First-principles data

According to r2SCAN+rVV10, Mn2 O7 Y2 [Fd-3m] has an electron effective mass of 1.02 m₀.
At the DFT-r2SCAN level, C8 Ge1 Si7 [Pm] (on the lattice of SnSi7C8) shows a mean NN distance of 1.914 angstrom and an average of the 4 shortest interatomic distances from the Ge site of 1.980 angstrom.
According to DFT-PBE, C11b molybdenum disilicide (-0.8% uniaxial strain along [110]) has an electronic density of states near the Fermi level (within about 0.2 eV) of 0.087 states/eV per atom, a total energy per atom referenced to zero strain of 1.224 meV/atom and a longitudinal stress in uniaxial tension (+) or compression (−) of -3.462 GPa.
According to MACE-MPA-0+D3(BJ) (machine-learned potential), O1 Sb2 Se2 [P4/nmm] has an atomic volume of 21.9 Å3/atom.
According to DFT (LDA), I2 Lu1 O2 Sc1 [P4mm] has a directional harmonic mean hole mass ⟨1/m<sub>h</sub>*⟩⁻¹ of 0.623 m₀.
At the rigid-ion Morse (force field) level, lithium metaaluminate [R-3m] (remark: doubtful: the cell is unstable against strain in DFT) shows an elastic constant C<sub>11</sub> of 284.5 GPa, an elastic constant C<sub>12</sub> of 104.9 GPa, an elastic constant C<sub>13</sub> of 34.18 GPa, an elastic constant C<sub>33</sub> of 567.4 GPa and an elastic constant C<sub>44</sub> of -26.65 GPa.
According to PBE+U, Ag2MnSnO4 [Pc] has a maximum site-projected spin moment of 4.550 μ_B.
According to DFT-PBEsol, cesium silver antimony iodide [P4/mmm] (+3.6% biaxial strain in the (100) plane) has an atomic volume of 44.3 Å3/atom.
According to DFT-r2SCAN, La2 Lu1 O6 Sc1 [Pm] has an electron effective mass of 0.70 m₀.
According to DFT-r2SCAN, O8 Ti1 Zr3 [P2/m] (remark: doubtful: it includes the strain energy of another functional's geometry) has a ΔE<sub>f</sub> of -3.56 eV per atom.
At the DFT (LDA) level, Ge1 S4 Sb2 [I-4m2] shows a lowest zone-centre optic mode frequency (negative when imaginary) of -158.8 1/cm.
At the DFT-PBEsol level, Sc3InN4 [R-3m] (on the lattice of Sc3GaN4) shows a mean NN distance of 2.195 angstrom and an average of the 6 shortest interatomic distances from the In site of 2.251 angstrom.
As measured, Te (P3121) has a highest zone-centre phonon of 141.2 cm⁻¹ (powder, Raman). According to PBE+D3, trigonal tellurium (remark: without LO-TO splitting) has a highest Γ-point phonon frequency of 127 1/cm.
According to DFT-PBEsol, Ge1 Si1 [Ama2] (+2% uniaxial strain along [010]) has a first-shell Si bond distance (max.) of 2.434 angstrom and an average strain perpendicular to the loading direction of -0.540 %.
According to DFT-r2SCAN, HfNiGe [F-43m] (+2% biaxial strain in the (001) plane) (remark: without LO-TO splitting) has a highest Γ-point phonon frequency of 237 1/cm.
At the MACE-MPA-0 (machine-learned potential) level, CoRu [R-3m] (remark: not the ground state) shows an atomic volume of 12.6 Å3/atom.
When AlSb (F-43m) is measured, the hole mass is 0.4 m_e. At the GLLB-SC level, wurtzite aluminum antimonide shows a directional harmonic mean hole mass ⟨1/m<sub>h</sub>*⟩⁻¹ of 0.262 m₀.
At the DFT-r2SCAN level, Co1 Ni1 Ru1 [C2/m] (+3% uniaxial strain along [010], other dimensions held) shows a mean NN distance of 2.479 angstrom, a shortest center-to-vertex distance in the Ru coordination polyhedron of 2.563 angstrom and a first-shell Ru bond distance (max.) of 2.710 angstrom.
At the SevenNet-0 (machine-learned potential) level, C1 N1 V1 Zr1 [R3m] shows a G<sub>Hill</sub> of 60.57 GPa, a Hill Young's modulus E<sub>H</sub> of 167.6 GPa, an elastic constant C<sub>11</sub> of 324.3 GPa, an elastic constant C<sub>12</sub> of 212.1 GPa, an elastic constant C<sub>13</sub> of 180.8 GPa and an elastic constant C<sub>33</sub> of 354.4 GPa.
According to DFT-PBE, SnSi7C8 [R3m] (-1.5% uniaxial strain along [0001]) (remark: doubtful: the gap is so narrow that the bands may be inverted) has a directional harmonic mean hole mass ⟨1/m<sub>h</sub>*⟩⁻¹ of 0.634 m₀.
According to DFT-PBE, TaCoCuAl [P4mm] has an electronic density of states near the Fermi level (within about 0.2 eV) of 0.654 states/eV per atom, a mean Fermi velocity ⟨v<sub>F</sub>⟩ of 3.500 10⁵ m/s, a Drude plasma energy ħω_p averaged over directions of 4.519 eV, a bare in-plane plasma frequency ω<sub>p</sub>,ab of 5.115 eV, a ħω_p,c of 2.989 eV and a ρ<sub>0λ</sub> averaged over transport directions of 11.61 10⁻¹⁶ Ω m².
According to MACE-MPA-0 (machine-learned potential), C1 N1 Zr2 [C2/m] (-1.6% uniaxial strain along [010]) has an atomic volume of 12.6 Å3/atom.
Experiment gives TiO2 (P42/mnm) a volume of 10.39 Å³/atom (300 K, diffraction). At the MACE-MPA-0+D3(BJ) (machine-learned potential) level, titania [Pnma] shows an atomic volume of 17.0 Å3/atom.
At the DFT-PBEsol level, Ba1 O6 Pb1 Ti2 [Fm-3m] shows a mass density of 7.206 g/cm^3, a mean NN distance of 2.140 angstrom, a length of lattice vector a of 7.907 angstrom and an average of the 12 shortest interatomic distances from the Pb site of 2.796 angstrom.